| compound | space group | lab value | method | remark | V/N [Å^3/atom] |
|---|---|---|---|---|---|
| dithallium tritelluride (Tl₂Te₃) | Cc | volume 32.91 Å³/atom (diffraction) | HSE06 | - | 36.5 |
| ZrTe₃O₈ | Ia3̄ | volume 15.06 Å³/atom (293 K, diffraction) | BLYP | - | 17.4 |
| trigonal caesium nitrate | - | volume 18.00 Å³/atom (diffraction) | r2SCAN+D4 | - | 17.3 |
| beta-nickel sulphide | - | volume 13.96 Å³/atom (diffraction) | revPBE | - | 14.2 |
| Ba2CuTeO6 | C2/m | Ba2CuTeO6 (I4/m): volume 13.50 Å³/atom (diffraction) | SCAN | - | 14.1 |
| ferroselite (iron diselenide) | - | volume 16.48 Å³/atom (50 K, diffraction) | r2SCAN+rVV10 | - | 16.3 |
| TeCl4 | C2/c | volume 30.23 Å³/atom (diffraction) | revPBE | it relaxed far from the starting structure | 54.6 |
| half-Heusler YNiSb | - | volume 20.96 Å³/atom (diffraction) | vdW-DF-cx | - | 20.7 |